First-principles data

DFT (PBE) gives the (010) surface of marcasite-type FeSe2 (Pnnm) (14.5 Å film) (remark: doubtful) a surface energy of 0.94 J m⁻².
PBE+D3(BJ) predicts that trigonal tellurium (remark: doubtful: the gap is so narrow that the bands may be crossed or inverted) has a calculated direct band gap of 0.049 eV. Measurements on it find a band gap of 0.33 eV (hexagonal).
EAM (force field) gives the (11-20) surface plane of MgAg (R-3m) (film thickness 4.5 Å) a surface energy of 0.75 J m⁻².
r2SCAN+rVV10 gives SbSeI (Pnma) (remark: doubtful: it includes the strain energy of another functional's geometry) a formation energy of -0.49 eV/atom. In the lab, it shows a formation enthalpy of -77.31 kJ/mol (powder, 298 K, electromotive force).
DFT (PBEsol) gives a Sb substitutional on Ge (SbGe) in rhombohedral caesium germanium bromide (R3m) (on 1 of 7 sublattice sites) a unit cell dimension a of 7.786 Å, a lattice parameter c of 9.521 Å, a mean distance between the dopant and its 6 nearest neighbours of 2.802 Å and a volume change per atom of -0.347 %.
DFT (PBE) predicts that a Sb substitutional on Mo (SbMo) in TiMoN2 (P-6m2) (with 11.1% antimony) has a DOS within ~0.4 eV of EF of 0.352 states/eV per atom.
vdW-DF-C09 gives CdI2-type magnesium dichloride a bulk modulus B0 of 27 GPa.
PET-MAD-S 1.6 (machine-learned potential) predicts that the (11-20) surface plane of ordered PbS0.8Se0.2 (R-3m) (film thickness 4.3 Å) has a surface energy of 0.22 J m⁻².
DFT (PBEsol) gives the (10-10) surface plane of wurtzite cadmium(II) sulfide (P63mc) (film thickness 7.2 Å) a mean nearest-neighbour distance of 2.452 Å, a geometric slab thickness excluding atomic radii of 5.269 Å and a minimum atomic pair distance r_min of 2.414 Å.
DFT-LDA predicts that a two-dimensional (2D) nanosheet of Ge2NI (Pmn21) (1-layer-thick film) has a conduction band minimum below the vacuum level of 4.53 eV.
PW91 predicts that the (101) surface of MnSi2 (I4/mcm) (9.0 Å film) (remark: doubtful) has an E_vac − EF of 4.68 eV.
DFT (PBE) gives the (001) surface of C49 HfSi2 (Cmcm) (5.5 Å film) (remark: doubtful: it includes the strain energy of another functional's geometry) a surface energy of 1.65 J m⁻².